Computed values

compound & symmetry & case & theory & remark & result & measured \\
\hline
scheelite-type HfSiO$_{4}$ & I4$_{1}$/a, #88 & - & DFT (r2SCAN) & without LO-TO splitting & top optical phonon 900 cm-1 & HfSiO4 (I41/amd): highest zone-centre phonon 1022 cm⁻¹ (powder, Raman spectroscopy) \\
PbBr2 & Fm-3m & - & DFT (r2SCAN) & without LO-TO splitting & top optical phonon 116 cm-1 & - \\
monoclinic Li2CuVS3Se & No. 8 & - & MACE-MPA-0 (machine-learned potential) & - & bulk modulus 16 GPa & - \\
ordered In$_{0.75}$Ga$_{0.25}$Se & R3m, #160 & ε$_{biax}$ = -1.5% in the (0001) plane & GW (G₀W₀@r²SCAN) & - & computed band gap 1.65 eV & - \\
CsI2 & C2/m & +6.75% shear strain between [010] and [100] & hybrid DFT (HSE06) & - & lowest optical phonon at the zone centre (negative if imaginary) 10.40 cm⁻¹ & - \\
Co4Mn3Fe & Im-3m & - & MEAM (force field) & - & shear modulus (Hill average) 46.73 GPa; Young's modulus (Hill average) 129.5 GPa; highest zone-centre vibration of the computed cell 307.1 cm⁻¹; energy of mixing from CoFe and CoMn in the Pm-3m structure -10.37 meV/atom; Poisson's ratio (Hill average) 0.385; longitudinal speed of sound in a polycrystal 5.497 km/s & - \\
AlTlPAs & Cm, #8 & - & MS2 & - & computed band gap 0.54 eV & - \\
NbSi$_{4}$C$_{5}$ & Imm2, #44 & - & DFT-PBEsol & - & energy of formation -0.04 eV/atom & - \\
GaKTe$_{2}$ & I$\bar{4}$2d, #122 & - & PET-OMat-S (machine-learned potential) & - & lowest optical phonon at the zone centre (negative if imaginary) 19.00 cm⁻¹ & - \\
ZnHgTe2 & P3m1 & +1.5% biaxial strain in the (11-20) plane & Stillinger-Weber (force field) & - & volume 31.4 Å³/atom & - \\
MgGeO3 & R32 & - & r²SCAN+D3(BJ)-ATM & - & computed smallest direct gap 4.014 eV & MgGeO3 (Pbca): optical gap 5.68 eV (polycrystal, 295 K, diffuse reflectance) \\
HgCaAsCl & R$\bar{3}$m, #166 & - & r²SCAN+D3(BJ) & doubtful: the gap is so narrow that the bands may be inverted & mean electron mass 0.08 m_e & - \\